Q: What does HSE06 hybrid DFT give for CuNdOSe (P4/nmm) (remark: 4f levels left out)?
A: The theoretical energy band gap is 2.54 eV.

Task: estimate the r2SCAN meta-GGA result for Ti3Cd2C2 (R-3m).
Answer: theoretical energy band gap 0.00 eV

Q: What does r2SCAN+rVV10 give for NbPSe (Immm)?
A: The theoretical energy band gap is 0.00 eV.

Task: estimate the r2SCAN+rVV10 result for Cl2Se2Ta (P-1).
Answer: theoretical energy band gap 0.94 eV

In the lab, BiTeCl (P63mc) shows a band gap of 0.77 eV (an absorption edge that doping may raise slightly, at 5 K, by infrared transmission, on thin flakes).
Q: What does r2SCAN+rVV10 give for bismuth telluride chloride (P6_3mc)?
A: The theoretical energy band gap is 1.51 eV.

Experiment gives SrNbO2N (alloy, I4/mcm) a band gap of 1.9 eV (optical absorption edge).
Q: What does HSE06 hybrid DFT give for SrNbO2N (Ima2)?
A: The theoretical energy band gap is 2.52 eV.

Task: estimate the HSE06 hybrid DFT result for NaLaPo2 (Fd-3m).
Answer: theoretical energy band gap 1.66 eV

Task: estimate the HSE06+D3 result for Te2Tl2Zn (P-4m2).
Answer: theoretical energy band gap 0.00 eV